Computed values

| Formula | Space group | lab value | Theory | Remark | Volume [Å³/atom] |
|---|---|---|---|---|---|
| AlGa₂InO₆ | R3, #146 | - | DFT (r2SCAN) | - | 10.1 |
| FHfN | P1̄, #2 | - | DFT (PBE) | - | 13.8 |
| Li3AgCl3Br | I4mm | - | MACE-MPA-0+D3(BJ) (machine-learned potential) | doubtful: it relaxed to a cell whose proportions differ from the given one's by over 8% | 19.0 |
| Al₈Nb₃Ta | Cm, #8 | - | PET-OMAD-S (machine-learned potential) | - | 15.9 |
| NbO₃Sr | R3̄m, #166 | NbO3Sr (Pnma): volume = 13.07 Å³/atom (diffraction) | r²SCAN+rVV10 | - | 13.1 |
| rock salt sodium bromide | Fm3̄m, #225 | volume = 26.65 Å³/atom (305 K, diffraction) | DFT (PBE) | - | 27.5 |
| Ba3SrCa2Mo2O12 | P-4m2 | - | DFT (r2SCAN) | - | 14.7 |
| erbium monophosphide | Fm3̄m, #225 | - | CHGNet 0.3.0 (machine-learned potential) | not the ground state | 22.1 |